Q: What does PBEsol give for NpCl4 (space group I41/amd)?
A: The lattice parameter a is 8.187 Å, the c is 7.504 Å, the theoretical density is 5.003 g/cm3, the avg. NN distance r_NN is 2.613 Å and the minimum interatomic distance is 2.613 Å.
In the lab, it shows a = 8.25, c = 7.457 Å (diffraction) and a density of 4.92 g/cm³ (given as specific gravity).

Task: estimate the HSE06 result for La₂NiZnO₆ (space group C2/m).
Answer: calculated largest gap near E_F 2.059 eV and calculated energy separation between the highest filled and lowest empty states 2.059 eV

Task: estimate the PBEsol+D3(BJ) result for RbSiH3 (space group P21/m).
Answer: m_e* 0.72 m_0

Q: What does vdW-DF-C09 give for W_Cr in MoCr₂ (space group Fd-3m) (site fraction 1/16) (remark: doubtful: it includes the strain energy of another functional's geometry)?
A: The ΔE_sub is 0.62 eV.